Calculated properties

## cubic SnSiO₄ (F4̄3m, #216)
PBEsol results
Poisson's ratio (Hill average): 0.403
longitudinal speed of sound in a polycrystal: 7.322 km/s
transverse speed of sound in a polycrystal: 2.951 km/s
elastic Debye temperature: 352.9 K

## Al4Sb3P (P-43m), on the lattice of Ga4Sb3P
PBEsol results
Poisson's ratio (Hill average): 0.294
longitudinal speed of sound in a polycrystal: 5.226 km/s
transverse speed of sound in a polycrystal: 2.824 km/s
elastic Debye temperature: 315.9 K

## cubic TiSi₃Ge₄ (P4̄3m, #215)
GFN1-xTB (tight binding) results
Poisson's ratio (Hill average): 0.357
longitudinal speed of sound in a polycrystal: 5.083 km/s
transverse speed of sound in a polycrystal: 2.397 km/s
elastic Debye temperature: 278.9 K

## cubic perovskite LaGaO₃
PBEsol results
Poisson's ratio (Hill average): 0.264
longitudinal speed of sound in a polycrystal: 6.798 km/s
transverse speed of sound in a polycrystal: 3.849 km/s
elastic Debye temperature: 563.6 K

## cubic TiNbRu₂ (Fm3̄m, #225)
PBE results
Poisson's ratio (Hill average): 0.366
longitudinal speed of sound in a polycrystal: 5.801 km/s
transverse speed of sound in a polycrystal: 2.667 km/s
elastic Debye temperature: 360.4 K

## B1 LiCl
PBEsol results
Poisson's ratio (Hill average): 0.225
longitudinal speed of sound in a polycrystal: 5.550 km/s
transverse speed of sound in a polycrystal: 3.308 km/s
elastic Debye temperature: 430.6 K
experimental value: Poisson's ratio = 0.248 (rock salt, 295 K, Hill average of single-crystal constants, ultrasonic pulse), longitudinal speed of sound = 5.17 km/s (rock salt, 300 K, Hill average of single-crystal constants, ultrasonic pulse), transverse speed of sound = 3.06 km/s (at 298 K), Debye temperature = 420 K

## CdTe
r2SCAN results
Poisson's ratio (Hill average): 0.343
longitudinal speed of sound in a polycrystal: 3.251 km/s
transverse speed of sound in a polycrystal: 1.591 km/s
elastic Debye temperature: 162.7 K
experimental value: Poisson's ratio = 0.4, longitudinal speed of sound = 3.08 km/s, transverse speed of sound = 1.7 km/s (zincblende, 300 K), Debye temperature = 163 K (sphalerite, 0 K)

## rock-salt ScN (Fm3̄m, #225)
PBE results
Poisson's ratio (Hill average): 0.190
longitudinal speed of sound in a polycrystal: 9.800 km/s
transverse speed of sound in a polycrystal: 6.061 km/s
elastic Debye temperature: 880.9 K
experimental value: Debye temperature = 721 K

## cubic ZrV₃N₄ (Pm3̄m, #221)
r2SCAN results
Poisson's ratio (Hill average): 0.258
longitudinal speed of sound in a polycrystal: 9.077 km/s
transverse speed of sound in a polycrystal: 5.182 km/s
elastic Debye temperature: 805.4 K

## Si7Ge (P-43m)
PBE results
Poisson's ratio (Hill average): 0.214
Vickers hardness (empirical estimate): 9.111 GPa
longitudinal speed of sound in a polycrystal: 7.871 km/s
transverse speed of sound in a polycrystal: 4.749 km/s
elastic Debye temperature: 567.6 K

## cubic Al₄SbP₃ (P4̄3m, #215)
PBEsol results
Poisson's ratio (Hill average): 0.274
Vickers hardness (empirical estimate): 6.108 GPa
longitudinal speed of sound in a polycrystal: 6.590 km/s
transverse speed of sound in a polycrystal: 3.676 km/s
elastic Debye temperature: 432.5 K

## cubic RbCdBr₃ (Pm3̄m, #221)
r2SCAN results
Poisson's ratio (Hill average): 0.304
longitudinal speed of sound in a polycrystal: 3.289 km/s
transverse speed of sound in a polycrystal: 1.746 km/s
elastic Debye temperature: 180.2 K

## cubic GeTiO₃
PBEsol results
Poisson's ratio (Hill average): 0.304
longitudinal speed of sound in a polycrystal: 7.999 km/s
transverse speed of sound in a polycrystal: 4.240 km/s
elastic Debye temperature: 628.5 K

## cubic RbCaF₃ (Pm3̄m, #221)
LDA results
Poisson's ratio (Hill average): 0.289
longitudinal speed of sound in a polycrystal: 5.369 km/s
transverse speed of sound in a polycrystal: 2.922 km/s
elastic Debye temperature: 381.2 K
experimental value: Poisson's ratio = 0.27 (perovskite, 298 K, Hill average of measured single-crystal constants, ultrasonic pulse), longitudinal speed of sound = 5.028 km/s (perovskite, 298 K, Hill average of measured single-crystal constants, ultrasonic pulse), transverse speed of sound = 2.821 km/s (perovskite, 298 K, Hill average of measured single-crystal constants, ultrasonic pulse), Debye temperature = 358.7 K (cubic perovskite, 298 K, from elastic constants, from Hill-average sound velocities, ultrasonic pulse)

## InSb, on the lattice of GaSb
LDA results
Poisson's ratio (Hill average): 0.422
longitudinal speed of sound in a polycrystal: 4.308 km/s
transverse speed of sound in a polycrystal: 1.583 km/s
elastic Debye temperature: 176.7 K
experimental value: unstrained InSb (F-43m): Poisson's ratio = 0.298 (isotropic average of measured elastic constants), longitudinal speed of sound = 3.59 km/s (293 K), transverse speed of sound = 1.91 km/s (293 K), Debye temperature = 200 K (calorimetric, limit at 0 K)

## half-Heusler TiCoSb (F4̄3m, #216)
PBEsol results
Poisson's ratio (Hill average): 0.279
longitudinal speed of sound in a polycrystal: 5.895 km/s
transverse speed of sound in a polycrystal: 3.264 km/s
elastic Debye temperature: 426.1 K
experimental value: longitudinal speed of sound = 5.691 km/s (half-Heusler, ceramic), transverse speed of sound = 3.23 km/s (half-Heusler, ceramic), Debye temperature = 417 K (half-Heusler, from elastic constants, sound velocity measurement)

## cubic BaSrTi₂O₆ (Fm3̄m, #225)
LDA results
Poisson's ratio (Hill average): 0.239
longitudinal speed of sound in a polycrystal: 7.918 km/s
transverse speed of sound in a polycrystal: 4.638 km/s
elastic Debye temperature: 670.6 K

## zinc-blende GaAs (F-43m)
LAK results
Poisson's ratio (Hill average): 0.215
Vickers hardness (empirical estimate): 7.128 GPa
longitudinal speed of sound in a polycrystal: 5.085 km/s
transverse speed of sound in a polycrystal: 3.063 km/s
elastic Debye temperature: 350.2 K
experimental value: Poisson's ratio = 0.24, Knoop hardness = 750 kgf/mm², or 7.35 GPa (300 K), longitudinal speed of sound = 5.24 km/s, transverse speed of sound = 3.35 km/s (single crystal, 300 K, piezoelectrically active shear mode), Debye temperature = 344 K (zincblende, 300 K)

## fluorite CdF2 (Fm-3m), on the lattice of CaF2
PBEsol results
Poisson's ratio (Hill average): 0.368
longitudinal speed of sound in a polycrystal: 4.630 km/s
transverse speed of sound in a polycrystal: 2.119 km/s
elastic Debye temperature: 300.0 K
experimental value: unstrained CdF2 (fluorite, Fm-3m): Poisson's ratio = 0.358 (295 K, Hill average of single-crystal constants, ultrasonic pulse), longitudinal speed of sound = 4.829 km/s (295 K, Hill average of single-crystal constants, ultrasonic pulse), transverse speed of sound = 2.274 km/s (295 K, Hill average of single-crystal constants, ultrasonic pulse), Debye temperature = 328.5 K (calorimetric)

## LaBiAl2O6 (Fm-3m)
PBEsol results
Poisson's ratio (Hill average): 0.237
longitudinal speed of sound in a polycrystal: 7.017 km/s
transverse speed of sound in a polycrystal: 4.120 km/s
elastic Debye temperature: 617.9 K

## diamond cubic Sn
optB86b-vdW results
Poisson's ratio (Hill average): 0.278
Vickers hardness (empirical estimate): 3.089 GPa
longitudinal speed of sound in a polycrystal: 3.478 km/s
transverse speed of sound in a polycrystal: 1.929 km/s
elastic Debye temperature: 194.0 K
experimental value: Debye temperature = 210 K (gray); Sn (I41/amd): Poisson's ratio = 0.36, Vickers hardness = 7 kgf/mm² (microhardness), longitudinal speed of sound = 3380 m/s (293 K), transverse speed of sound = 1.67 km/s (293 K, isotropic solid)

## Sb (Pm-3m)
PBEsol results
Poisson's ratio (Hill average): 0.335
experimental value: Sb (α-As type, R-3m): Poisson's ratio = 0.25

## cubic In₃GaP₄ (P4̄3m, #215)
PBE+D3(BJ) results
Poisson's ratio (Hill average): 0.285
Vickers hardness (empirical estimate): 5.331 GPa
longitudinal speed of sound in a polycrystal: 5.045 km/s
transverse speed of sound in a polycrystal: 2.765 km/s
elastic Debye temperature: 317.4 K

## cubic WS₂ (Fd3̄m, #227)
PBE results
Poisson's ratio (Hill average): 0.235
longitudinal speed of sound in a polycrystal: 4.332 km/s
transverse speed of sound in a polycrystal: 2.550 km/s
elastic Debye temperature: 322.5 K
experimental value: WS2 (2M (monoclinic, 1T' layers), C2/m): Debye temperature = 206.7 K (powder, calorimetric, heat capacity)

## InP
LDA results
Poisson's ratio (Hill average): 0.294
Vickers hardness (empirical estimate): 5.121 GPa
longitudinal speed of sound in a polycrystal: 4.887 km/s
transverse speed of sound in a polycrystal: 2.641 km/s
elastic Debye temperature: 300.6 K
experimental value: Poisson's ratio = 0.36, Knoop hardness = 535 kgf/mm², or 5.25 GPa (cubic, 298 K), longitudinal speed of sound = 5.13 km/s (zincblende, 300 K), transverse speed of sound = 3.103 km/s (zincblende, 300 K, one of two shear modes), Debye temperature = 420 K (cubic, 300 K)

## cubic BaTiO₃ (Pm3̄m, #221), on the lattice of PbTiO3
PBEsol results
Poisson's ratio (Hill average): 0.245
longitudinal speed of sound in a polycrystal: 7.758 km/s
transverse speed of sound in a polycrystal: 4.506 km/s
elastic Debye temperature: 649.1 K
experimental value: unstrained BaTiO3 (P4mm): Poisson's ratio = 0.3 (ceramic, approximate value), longitudinal speed of sound = 5.5 km/s (sample density 5.6 g/cm3), transverse speed of sound = 3.03 km/s (293 K, sample density 5.5 g/cm3)

## cubic H₄NBr (P4̄3m, #215)
revPBE results
Poisson's ratio (Hill average): 0.280
longitudinal speed of sound in a polycrystal: 3.405 km/s
transverse speed of sound in a polycrystal: 1.881 km/s
elastic Debye temperature: 274.1 K
experimental value: H4NBr (solid, Pm-3m): Debye temperature = 223 K

## cubic TiPtSi (F4̄3m, #216)
PBE+SOC results
Poisson's ratio (Hill average): 0.316
longitudinal speed of sound in a polycrystal: 5.424 km/s
transverse speed of sound in a polycrystal: 2.811 km/s
elastic Debye temperature: 363.8 K

## zinc-blende AlP
TPSS results
Poisson's ratio (Hill average): 0.263
Vickers hardness (empirical estimate): 7.290 GPa
longitudinal speed of sound in a polycrystal: 8.037 km/s
transverse speed of sound in a polycrystal: 4.557 km/s
elastic Debye temperature: 549.4 K
experimental value: microindentation hardness = 5.5 GPa, Debye temperature = 687 K (300 K)

## cubic LaAlO₃ (Pm3̄m, #221)
r2SCAN results
Poisson's ratio (Hill average): 0.223
longitudinal speed of sound in a polycrystal: 7.861 km/s
transverse speed of sound in a polycrystal: 4.691 km/s
elastic Debye temperature: 698.1 K

## cubic Ag₂LiScF₆ (Fm3̄m, #225), at 6 GPa
PBE results
Poisson's ratio (Hill average): 0.349
longitudinal speed of sound in a polycrystal: 4.893 km/s
transverse speed of sound in a polycrystal: 2.353 km/s
elastic Debye temperature: 343.6 K

## Ti4CN3 (Pm-3m)
RPBE results
Poisson's ratio (Hill average): 0.198
longitudinal speed of sound in a polycrystal: 10.04 km/s
transverse speed of sound in a polycrystal: 6.166 km/s
elastic Debye temperature: 944.8 K